First-principles data

PtVSe3Te, I-for-Se substitution (I_Se) (site 3 of 3) in a sheet, 8.33% I doping / PBEsol (remark: doubtful) / work function Φ: 4.70 eV
1T-PtSe2 (P-3m1), Ir-for-Pt substitution (Ir_Pt), 1 in every 18 substituted / rVV10 / substitutional energy: 0.05 eV
CaNi2P4 (Fddd), (100) surface, 5.1 Å film / HSE06 / work function Φ: 4.39 eV
K2SCl4Br2 (I4/m) / PBEsol / softest optical mode frequency at q = 0 (negative if unstable): 24.55 1/cm / orientationally averaged electronic relative permittivity ε_r,∞: 4.279 / directionally averaged long-wavelength refractive index: 2.069 / birefringence Δn (n_e − n_o): 0.174
Mn7P4 (P-6m2) / PET-OMat-S (machine-learned potential) / heat of formation: -0.57 eV/atom
CaSrGe (P4/nmm) / MACE-MPA-0 (machine-learned potential) / softest optical mode frequency at q = 0 (negative if unstable): 65.51 1/cm
tetradymite-type Sb2SeTe2, Fe-for-Sb substitution (Fe_Sb), 1 in every 14 substituted / rVV10 / total spin moment per cell: 4.983 μ_B / maximum site-projected spin moment: 3.449 μ_B
ZrBaO3 (I4/mcm), Ca-for-Zr substitution (Ca_Zr), 1 in every 8 substituted / r2SCAN / theoretical largest E_g near the Fermi energy: 3.817 eV / theoretical ε(lowest unoccupied) − ε(highest occupied): 0.000 eV [experiment: undoped ZrBaO3 (cubic perovskite, Pm-3m): band gap 4.74 eV (UV-visible transmittance)]
NbW5Mo2 (I4/mmm) / optPBE-vdW / DOS near E_F (about ±0.4 eV): 0.470 states/eV per atom
ordered AgTe0.5S0.5 (Cmc2_1), neutral H interstitial (H_i), supercell of 32 atoms / LDA / DOS near E_F (about ±0.4 eV): 0.192 states/eV per atom
In2CaGe2 (P-3m1), La-for-Ca substitution (La_Ca), 1 in every 6 substituted / r2SCAN / DOS near E_F (about ±0.4 eV): 0.194 states/eV per atom
CdBaO2 (001) surface (Pnma), d_slab = 17.9 Å / r2SCAN / γ_surf: 0.93 J m⁻²